| crystal | space group | case | theory | remark | result | measured |
|---|---|---|---|---|---|---|
| hcp Cd | P63/mmc | Au substituting for Cd, 1 in 36 | DFT (r2SCAN) | - | average DOS within approximately ±0.4 eV of the Fermi level 0.240 states/eV per atom | - |
| Ga3AlN3As | P3m1 | neutral nitrogen monovacancy (V_N) (site 3 of 6), 48 atoms per supercell | r2SCAN+D4 | - | average DOS within approximately ±0.4 eV of the Fermi level 0.130 states/eV per atom | - |
| WP | P-6m2 | - | DFT-PBEsol | - | average DOS within approximately ±0.4 eV of the Fermi level 0.372 states/eV per atom | - |
| Al2Cu | P-3m1 | - | PBE+D3(BJ) | - | average DOS within approximately ±0.4 eV of the Fermi level 0.273 states/eV per atom | - |
| ordered Hf0.75Zr0.25C | R-3m | neutral carbon monovacancy (V_C) (next to 3 Hf and 3 Zr), 32 atoms per supercell | DFT (r2SCAN) | - | average DOS within approximately ±0.4 eV of the Fermi level 0.171 states/eV per atom | - |
| ordered Hf0.75Zr0.25N | Pm-3m | - | DFT (r2SCAN) | - | average DOS within approximately ±0.4 eV of the Fermi level 0.305 states/eV per atom; Voigt–Reuss–Hill shear modulus 165.9 GPa; VRH-averaged elastic modulus E 416.8 GPa; mixing energy relative to HfN and ZrN in the Fm-3m structure 3.380 meV atom⁻¹; polycrystalline Poisson's ratio ν (Hill average) 0.256; speed of sound (longitudinal, polycrystalline) 6.442 km/s | - |
| Fe2Co3 | I4/mmm | zinc-for-iron substitution (Zn_Fe), 25% Zn-doped | DFT (LDA) | - | average DOS within approximately ±0.4 eV of the Fermi level 0.798 states/eV per atom; near-EF spin polarization -59.90 %; net μ_spin per cell 18.34 μB; largest atomic spin magnetic moment 2.851 μB | - |
| ordered Hf0.125Zr0.125Ti0.75N | Amm2 | - | DFT (LDA) | - | average DOS within approximately ±0.4 eV of the Fermi level 0.405 states/eV per atom | - |
| WGeSi | I4mm | indium-for-silicon substitution (In_Si), 20% In-doped | optB88-vdW | - | average DOS within approximately ±0.4 eV of the Fermi level 0.278 states/eV per atom | - |
| Au | Fm-3m | - | RPBE | - | average DOS within approximately ±0.4 eV of the Fermi level 0.309 states/eV per atom; Voigt–Reuss–Hill shear modulus 17.75 GPa; VRH-averaged elastic modulus E 50.61 GPa; elastic constant C11 124.3 GPa; elastic constant C12 107.2 GPa; elastic constant C44 28.76 GPa | shear modulus 28.2 GPa (polycrystal), Young's modulus 79 GPa (fcc), C11 186 GPa (single crystal, 298 K, adiabatic), C12 157 GPa (fcc, single crystal, 298 K), C44 42.4 GPa (single crystal, 300 K) |
| CoNiSi4 | R-3m | - | DFT-PBEsol | - | average DOS within approximately ±0.4 eV of the Fermi level 0.190 states/eV per atom | - |
| ScSbSeTe2 | R3m | chlorine-for-tellurium substitution (Cl_Te) (next to 3 Sc), 25% Cl-doped | optB88-vdW | - | average DOS within approximately ±0.4 eV of the Fermi level 0.458 states/eV per atom | - |
| Ta2NbN3 | P-6 | - | WC | doubtful | average DOS within approximately ±0.4 eV of the Fermi level 0.126 states/eV per atom | - |
| FeCoB | Fmmm | neutral boron monovacancy (V_B), 36 atoms per supercell | DFT-PBEsol | - | average DOS within approximately ±0.4 eV of the Fermi level 0.866 states/eV per atom; near-EF spin polarization -22.43 %; net μ_spin per cell 33.63 μB; largest atomic spin magnetic moment 1.911 μB | - |
| ordered Zr0.25Ti0.75Si2 | Amm2 | antimony-for-silicon substitution (Sb_Si) (next to 4 Si and 4 Ti), sublattice concentration 1/24 | r2SCAN+SOC | - | average DOS within approximately ±0.4 eV of the Fermi level 0.306 states/eV per atom | - |
| Zr6C5N | P-31m | - | DFT (LDA) | - | average DOS within approximately ±0.4 eV of the Fermi level 0.262 states/eV per atom | - |